Simulation summary

crystal; space group; theory; result; experimental value
Ag2In2SeS3; C2; DFT-HSE06; calculated smallest direct gap 1.35 eV; -
monoclinic GaCdAgTe3; Cc; DFT-HSE06; calculated smallest direct gap 1.05 eV; -
orthorhombic La4O4TeS2; Amm2; DFT-HSE06; calculated smallest direct gap 2.50 eV; -
tetragonal In2CdGeN4; I-42m; DFT-HSE06; calculated smallest direct gap 1.15 eV; -
tetragonal InAg2BS4; I-4; DFT-HSE06; calculated smallest direct gap 2.43 eV; -
AlScO3 perovskite; -; DFT-HSE06; calculated smallest direct gap 6.77 eV; -
monoclinic TaLaCa2O6; Pc; r2SCANh; "calculated smallest direct gap 5.67 eV; calculated band gap including spin-orbit coupling 5.48 eV; mass density 6.07 g/cm³; decomposition energy (negative if stable) -10 meV per atom"; -
orthorhombic SnSc2Te4; Pnma; DFT-HSE06; calculated smallest direct gap 1.30 eV; -
orthorhombic Ru2Ge3; Pbcn; DFT-HSE06; "calculated smallest direct gap 0.87 eV; calculated band gap including spin-orbit coupling 0.86 eV"; band gap = 0.52 eV (low-temperature, thermal gap)
trigonal SnSrTeO6; P312; DFT-HSE06; calculated smallest direct gap 4.72 eV; -
orthorhombic CeBa3Se7; Imm2; DFT-HSE06; calculated smallest direct gap 1.84 eV; -
M'-type TaGdO4; -; DFT-HSE06; "calculated smallest direct gap 6.09 eV; mass density 8.79 g/cm³; decomposition energy (negative if stable) -59 meV per atom"; -
tetragonal Na2RbAsO4; I-42m; DFT-HSE06; calculated smallest direct gap 5.55 eV; -
Cs2AgBiBr6; Fm-3m; DFT-HSE06; calculated smallest direct gap 3.20 eV; Cs2AgBiBr6 (Fm-3m): smallest direct gap = 2.5 eV (film, optical absorption)
monoclinic Zn2TeS; Cm; DFT-HSE06; "calculated smallest direct gap 2.11 eV; calculated band gap including spin-orbit coupling 1.99 eV"; ZnS0.5Te0.5 (alloy): band gap = 2.36 eV
rhombohedral AlSbB2O6; R-3; DFT-HSE06; "calculated smallest direct gap 5.02 eV; calculated band gap including spin-orbit coupling 4.65 eV"; -